DFT results

[AM05] K3Cu3Th2S7 (Cmcm): a = 4.018 angstrom, b lattice parameter = 14.305 angstrom, lattice parameter c = 24.388 angstrom
[PBEsol] K3B6O10Cl (R3m): a = 10.068 angstrom, lattice parameter c = 8.900 angstrom; vs measured: a = 10.075, c = 8.864 Å (296 K, diffraction)
[r2SCAN+D3] Tm2CdS4 thiospinel: a = 11.062 angstrom; vs measured: a = 11.085 Å (spinel)
[B3LYP] tetragonal Mn2B (I4/mcm): a = 5.375 angstrom, lattice parameter c = 4.733 angstrom; vs measured: a = 5.148, c = 4.208 Å (CuAl2 type, X-ray diffraction)
[HSE06] BaFeSi4O10 (P4/ncc): a = 7.540 angstrom, lattice parameter c = 16.297 angstrom; vs measured: a = 7.516, c = 16.077 Å (diffraction)
[rVV10] GdPt2 (Fd-3m): a = 7.797 angstrom; vs measured: a = 7.577 Å (C15 Cu2Mg type)
[PBE] M'-YTaO4 (P2/c): a = 5.147 angstrom, b lattice parameter = 5.537 angstrom, lattice parameter c = 5.335 angstrom, unit-cell angle β = 96.47 deg; vs measured: a = 5.11, c = 5.292 Å (XRD, on the paper's own axes)
[PBE] BaHgSe2 (Pmc2_1): a = 4.434 angstrom, b lattice parameter = 15.140 angstrom, lattice parameter c = 7.717 angstrom; vs measured: a = 4.358, b = 14.881, c = 7.59 Å (153 K, diffraction, on the paper's own axes)
[optB86b-vdW] Cr3Si (Pm-3n): a = 4.490 angstrom; vs measured: a = 4.558 Å (cubic)
[HSEsol] Cd4As2I3 (Pa-3): a = 12.974 angstrom; vs measured: a = 12.993 Å (diffraction)
[revPBE+D3] LaOBr (P4/nmm): a = 4.138 angstrom, lattice parameter c = 7.346 angstrom; vs measured: a = 4.159 Å (PbFCl type)
[r2SCANh] CaTa4O11 (P6_322): a = 6.207 angstrom, lattice parameter c = 12.262 angstrom; vs measured: a = 6.23, c = 12.22 Å (calciotantite)
[r2SCAN+D4] MoPt2-type VPt2 (Immm): a = 2.722 angstrom, b lattice parameter = 3.813 angstrom, lattice parameter c = 8.339 angstrom; vs measured: a = 2.73, b = 3.8, c = 8.323 Å (diffraction, on the paper's own axes)
[r2SCAN-L] Ta2AlC MAX phase: a = 3.084 angstrom, lattice parameter c = 13.922 angstrom; vs measured: a = 3.08 Å (powder, X-ray diffraction)
[AM05] full-Heusler Ni2HfSn (Fm-3m): a = 6.190 angstrom; vs measured: a = 6.24 Å (diffraction)
[vdW-DF2] IrGe (Pnma): a = 5.715 angstrom, b lattice parameter = 3.828 angstrom, lattice parameter c = 6.582 angstrom; vs measured: a = 5.605, b = 3.484, c = 6.296 Å (orthorhombic MnP-type, Pnma setting, single crystal X-ray diffraction, on the paper's own axes)